DFT results

Calculations on diplatinum silicide (Pt2Si) [P-62m, No. 189] (+2.4% biaxial strain parallel to (0001), zero out-of-plane strain) with PBEsol yield a mean NN distance of 2.429 Å, a shortest Pt nearest-neighbour distance of 2.397 Å and a distance from platinum to the furthest atom in its first coordination sphere of 2.938 Å.
Calculations on HfNbZr2Si4 [Pm, No. 6] with SCAN yield an E_f of -0.82 eV atom⁻¹.
With PBEsol, we obtain for CsCNS [Pnma, No. 62] (ε_biax = -0.5% in the (001) plane) an electron effective mass m* of 0.90 m₀.
With PBEsol, we obtain for Cu2InAlO4 [C2/m] (+4.5% shear strain between [001] and [010]) a mean NN distance of 1.882 Å, a shortest Cu nearest-neighbour distance of 1.837 Å and a distance from copper to the furthest atom in its first coordination sphere of 1.843 Å.
Calculations on SnC3 [P-4m2] (-0.8% uniaxial strain along [001]) with PBE yield a strain energy of 0.927 meV per atom and a uniaxial stress σ (positive in tension) of -3.357 GPa.
With r2SCAN, we obtain for VTa3O10 [Amm2, No. 38] (+4.5% shear, axes [001] and [100]) a strain energy of -0.927 meV per atom and a shearing stress of -0.171 GPa.
With PBE+U, we obtain for Ni2K3O4 [Cmcm, No. 63] a largest on-site spin moment of 1.040 μ_B.
With PET-OMAD-S (machine-learned potential), we obtain for GeSi2 [Imm2, No. 44] (under 1 GPa pressure) a lowest optical phonon frequency at Γ (imaginary shown as negative) of 94.82 1/cm.
With r2SCAN, we obtain for In3SbP2 [I-4m2, No. 119] (-1.5% biaxial strain parallel to (110), zero out-of-plane strain) (remark: without LO-TO splitting) a maximum zone-center phonon frequency (no LO-TO splitting) of 313 1/cm. In the lab, In3SbP2 (alloy, F-43m) shows a highest zone-centre phonon of 295 cm⁻¹ (film, room-temperature Raman scattering).
Calculations on Ga3Y2N5 [I4/mmm, No. 139] with PBE yield an electron effective mass m* of 0.25 m₀.
Calculations on Sn3Ge2C [P3m1] with revPBE yield an atomic volume of 24.6 Å³/atom.
With r2SCAN, we obtain for AlNiTiCo [Pmmm, No. 47] a calculated bandgap energy of 0.00 eV.
Calculations on ordered Sn0.25Si0.75C [P-43m, No. 215] with r2SCAN yield an atomic volume of 11.6 Å³/atom.
Calculations on SnTi2Pb3O9 [P4mm, No. 99] with PBE (remark: doubtful: it includes the strain energy of another functional's geometry) yield an E_f of -1.93 eV atom⁻¹.
Calculations on Al4NiRu [R-3m, No. 166] (+3% biaxial strain parallel to (10-10), zero out-of-plane strain) with PBEsol yield a calculated bandgap energy of 0.00 eV.
Calculations on ZnSiN2 [P-6m2] (at 8 GPa) with rev-vdW-DF2 yield a cell parameter a of 3.151 Å, a lattice parameter c of 5.101 Å, a density ρ of 4.599 g/cm³, a mean NN distance of 1.819 Å, a shortest Si nearest-neighbour distance of 1.819 Å and a distance from silicon to the furthest atom in its first coordination sphere of 1.819 Å.
Calculations on Al4Ba [I4/mmm, No. 139] (uniaxially strained by +0.75% along [001]) with BLYP yield an electronic density of states near the Fermi level (within about 0.2 eV) of 0.281 states/eV per atom, a strain energy of 0.382 meV per atom and a uniaxial stress σ (positive in tension) of 0.617 GPa.
Calculations on ordered InSe0.5S0.5 [Pm, No. 6] (uniaxially strained by -3% along [100]) with HSE06@PBE yield a calculated minimum vertical band gap of 1.352 eV.
Calculations on Li3Cu2SbO6 [C2/m] with LDA yield an atomic volume of 9.3 Å³/atom.
With PBE, we obtain for SrGa2In2 [Imm2] (-1.6% biaxial strain in the (010) plane) an electronic density of states near the Fermi level (within about 0.2 eV) of 0.315 states/eV per atom, a strain energy of 2.918 meV per atom and an avg. in-plane stress (+ = tension) of -1.131 GPa.
With PBE, we obtain for ordered RbCl0.8I0.2 [P4/mmm, No. 123] (under 1 GPa pressure) a lowest optical phonon frequency at Γ (imaginary shown as negative) of -40.09 1/cm.
Calculations on SiGe2C [P-4m2, No. 115] (uniaxially strained by +0.5% along [100]) with PBEsol yield an electronic density of states near the Fermi level (within about 0.2 eV) of 0.071 states/eV per atom, a strain energy of 0.195 meV per atom and a uniaxial stress σ (positive in tension) of 0.878 GPa.
Calculations on NaCl-type cadmium telluride (+1% biaxial strain parallel to (001), zero out-of-plane strain) with PBEsol yield a ⟨v_F⟩ of 5.452 10⁵ m/s, a strain energy of 1.896 meV per atom and an avg. in-plane stress (+ = tension) of 1.273 GPa.
Calculations on Bi6YNa [P4/mmm, No. 123] (uniaxially strained by +0.75% along [001]) with LDA yield an atomic volume of 28.5 Å³/atom.
With PET-MAD-S 1.6+D3(BJ) (machine-learned potential), we obtain for ordered Hf0.75Zr0.25O2 [P-42m, No. 111] (-3.6% biaxial strain parallel to (001), zero out-of-plane strain) a lowest optical phonon frequency at Γ (imaginary shown as negative) of 105.5 1/cm.
With PBE, we obtain for ordered WSe1.25Te0.75 [Cm, No. 8] (+5.4% shear, axes [100] and [010]) (remark: doubtful) an electron effective mass m* of 0.44 m₀.
Calculations on Al4SeS3 [P-3m1] (P-3m1 order with 17% unlike pairs) with PBEsol0 yield a calculated bandgap energy of 2.59 eV.
With r2SCAN+rVV10, we obtain for ordered HfS1.75Se0.25 [P3m1, No. 156] (ε_biax = -0.75% in the (0001) plane) an atomic volume of 22.4 Å³/atom.
Calculations on ordered TiSi0.5Ge0.5 [C2/m, No. 12] (ε_biax = -1% in the (001) plane) with r2SCAN (remark: doubtful) yield a ⟨v_F⟩ of 3.741 10⁵ m/s.
Calculations on NiPdGeSi [Pm, No. 6] with RPBE (remark: doubtful: it includes the strain energy of another functional's geometry) yield an E_f of -0.37 eV atom⁻¹.
Calculations on MnCaF4 [I4/mcm, No. 140] (+2.4% biaxial strain parallel to (001), zero out-of-plane strain) with PBE yield a net magnetic moment μ of 0.83 μB/atom.
With PBE, we obtain for Ru3VZr2Si3 [Amm2, No. 38] (ε_biax = +2% in the (001) plane) an electronic density of states near the Fermi level (within about 0.2 eV) of 0.640 states/eV per atom, a spin polarization around the Fermi energy of 22.98 % and a largest on-site spin moment of 0.993 μ_B.